DFT results

According to PET-MAD-S 1.6 (machine-learned potential), MgGeSi2N4 in I-4, no. 82 has a formation energy of -0.8 eV/atom.
At the optB88-vdW level, Ag2PbGeTe4 in Ama2 (-0.8% biaxial strain in the (001) plane) (remark: doubtful) shows a hole mass (harmonic mean over directions) of 0.281 m_e.
At the LDA level, NiPdSi in P-62m, no. 189 (under uniaxial strain of +4.5% in the [0001] direction, other dimensions fixed) shows a density of states within about 0.2 eV of the Fermi level of 0.273 states/eV per atom.
According to PBE, TiSiC2 in P3m1, no. 156 has a mean electron effective mass of 0.92 m_e.
At the PBE+D3 level, an isolated sheet of GaS shows an electron affinity of 3.7 eV.
According to r²SCAN, CoNi4Si10 in R-3m has a lattice constant a of 3.787 Å, a lattice constant c of 46.39 Å, a density of 4.968 g/cm³, a mean distance to the nearest neighbour of 2.299 Å, a shortest distance from Ni to its first shell of neighbours of 2.301 Å and a longest distance from Ni to its first shell of neighbours of 2.371 Å.
According to LDA, alpha-Sr3P2O8 in R-3m, no. 166 has a volume of 12 Å³/atom. In the lab, Sr3P2O8 (R-3m) shows a volume of 12.76 Å³/atom (300 K, diffraction).
According to LDA, SbVSe4 in P-6m2, no. 187 has a density of states within about 0.2 eV of the Fermi level of 0.513 states/eV per atom, a spin polarisation near the Fermi level of -30.67 % and a largest spin moment on one atom of 0.980 μB.